First-principles data

Crystal & Space group & Case & measured & Method & Remark & Result \\
\hline
lead cadmium selenide Pb3CdSe4 & #139 & at 4 GPa & - & SG4 & - & volume 25.2 Å³ per atom \\
FeIr2Al4 & I4/mmm & - & - & PBEsol & - & density of states within about 0.2 eV of the Fermi level 0.290 states/eV per atom; shear modulus (Hill average) 105.1 GPa; Young's modulus (Hill average) 265.8 GPa; elastic constant C11 300.4 GPa; elastic constant C12 125.0 GPa; elastic constant C13 130.2 GPa \\
Mn3Pt intermetallic & #223 & parallel spins & Mn3Pt (cubic L1_2, Pm-3m): band gap 0 eV (metallic, no gap) & TM & - & computed band gap 0.00 eV \\
gamma-copper(I) iodide & - & - & longitudinal speed of sound 2.797 km/s (zincblende, single crystal, 300 K, Hill average of single-crystal constants, ultrasonic pulse), Debye temperature 168 K (polycrystal, calorimetric, adiabatic calorimetry from 5 K) & LDA+U & - & Poisson's ratio (Hill average) 0.358; longitudinal speed of sound in a polycrystal 3.437 km/s; transverse speed of sound in a polycrystal 1.616 km/s; elastic Debye temperature 183.1 K \\
Hf5PbSe8 & C2/m & - & - & rMS-RPBEl & - & density of states within about 0.4 eV of the Fermi level 0.441 states/eV per atom \\
strontium lithium gold oxide Sr2LiAuO4 & #123 & - & - & r2SCAN & doubtful: two programs disagree under PBEsol & hole mass (harmonic mean over directions) 1.340 m_e \\
PdNi3 & I4/mmm & - & - & HSE06 & - & density of states within about 0.2 eV of the Fermi level 0.446 states/eV per atom; spin polarisation near the Fermi level -53.37 %; largest spin moment on one atom 1.152 μB \\
nickel indium telluride Ni3In2Te2 & #12 & - & - & PBEsol+DMFT & - & largest lasting moment of a d shell in the paramagnet 0.058 μB; largest instantaneous moment of a d shell 0.963 μB; mass enhancement of the quasiparticles 1.217 \\